DFT results

* CaGe3Mg (#31): HSE12 computed band gap 0.00 eV
* AlIrRuTi (#216): r2SCAN meta-GGA hole mass (harmonic mean over directions) 0.184 m_e
* La2NBi (P4/nmm): DFT (PBEsol) density of states within about 0.2 eV of the Fermi level 0.142 states/eV per atom
* NiSn (#221): PBEsol+DMFT largest lasting moment of a d shell in the paramagnet 0.041 μB, largest instantaneous moment of a d shell 0.928 μB, mass enhancement of the quasiparticles 1.192
* F6K2S (#225): PET-MAD-S 1.6 (machine-learned potential) lowest optical phonon at the zone centre (negative if imaginary) 72.20 cm⁻¹
* Mg4STe3 (Amm2): LDA+SOC formation energy -0.96 eV per atom
* Ga2PSb (R3m), +1.2% biaxial strain in the (0001) plane: HSE06 hybrid DFT computed smallest direct gap 0.233 eV, energy relative to the unstrained cell 3.219 meV/atom, mean in-plane stress, positive in tension 1.719 GPa
* K2O6SnTa (#225): MS2 volume 13.2 Å³ per atom
* Al2AsGaP2 (#119), +1.5% strain applied along the [110] axis: LDA (VWN) computed smallest direct gap 1.489 eV
* HfAu3S4 (P-43m): DFT (PBEsol) computed band gap 0.00 eV
* AlBaMgZn (#216), at p = 1.5 GPa: LDA (VWN) density of states within about 0.2 eV of the Fermi level 0.503 states/eV per atom, mean Fermi velocity 6.679 10⁵ m/s
* Hf3N2Zn2Zr (#8): HSE06 hybrid DFT formation energy -1.01 eV per atom
* Fe3Pt6ScZr2 (#12): PET-OMat-S (machine-learned potential) bulk modulus 149 GPa
* Au2SiSb (R3m): HISS+SOC computed band gap 0.00 eV
* Nb2WAl (Fm-3m): HSE06 hybrid DFT computed band gap 0.00 eV
* TaW (#25): SCAN formation energy 0.07 eV per atom
* BaCu2Al (P63/mmc): PET-OMat-S (machine-learned potential) elastic constant C44 8.63 GPa, Poisson's ratio (Hill average) 0.314, longitudinal speed of sound in a polycrystal 3.724 km/s, transverse speed of sound in a polycrystal 1.938 km/s, elastic Debye temperature 226.6 K
* CuIn4Sb (#12): DFT (PBEsol) density 7.476 g/cm³, mean distance to the nearest neighbour 2.813 Å, lattice constant a 6.073 Å, lattice constant c 4.445 Å, β of the conventional cell 115.8 °, mean distance from the Cu site to its 12 nearest neighbours 3.244 Å
* InAl3Sb4 (P3m1): r2SCAN meta-GGA density 4.599 g/cm³, mean distance to the nearest neighbour 2.695 Å, lattice constant a 4.418 Å, lattice constant c 14.58 Å, mean distance from the Sb site to its 4 nearest neighbours 2.716 Å
* CN5V6 (#164): DFT (PBEsol) formation energy -1.07 eV per atom
* AuBiOSe (#67): rev-vdW-DF2 (remark: doubtful: it includes the strain energy of another functional's geometry) formation energy -0.68 eV per atom
* GeHf4InN2 (#187): DFT-LDA volume 15.3 Å³ per atom
* CaOS3Y2 (#8): DFT (PBEsol) formation energy -2.46 eV per atom
* BCu2GaS4 (#82), +4.5% strain applied along the [100] axis: LC-ωPBE computed smallest direct gap 7.680 eV, energy relative to the unstrained cell 9.874 meV/atom, uniaxial stress, positive in tension 4.520 GPa
* BrCl5Fr2Mn2 (#38), +2.4% strain along the [100] axis, no transverse cell relaxation: DFT (PBEsol) (remark: not the ground state; without LO-TO splitting) highest zone-center phonon 263 cm⁻¹
* Ag2GeOTe2 (#36): MACE-MPA-0 (machine-learned potential) lowest optical phonon at the zone centre (negative if imaginary) 28.75 cm⁻¹
* As3BiIn4 (#38): PET-MAD-S 1.6 (machine-learned potential) lowest optical phonon at the zone centre (negative if imaginary) 29.46 cm⁻¹
* Nb2O7Sc2 (#12): DFT (PBEsol) formation energy -2.98 eV per atom
* Al2As3In2P (#38): r2SCAN+D3(BJ) formation energy -0.49 eV per atom
* Hg3SeTe3Zn (#8): HSEsol computed band gap 0.16 eV
* CsCl-type AlRu: DFT (PBEsol) Poisson's ratio (Hill average) 0.279, longitudinal speed of sound in a polycrystal 6.807 km/s, transverse speed of sound in a polycrystal 3.771 km/s, elastic Debye temperature 529.5 K; vs experimental value: Poisson's ratio 0.28 (polycrystal, experimental column of Table 8)
* Sb4Sn3Y (#221): HSE06 hybrid DFT (remark: doubtful: it includes the strain energy of another functional's geometry) formation energy -0.24 eV per atom